Cs2Cr(NO3)5 (P3221): calculated and measured properties

Volume: experiment: 15.23 Å³/atom (diffraction) | calculated: r2SCAN+U 15.61 Å³/atom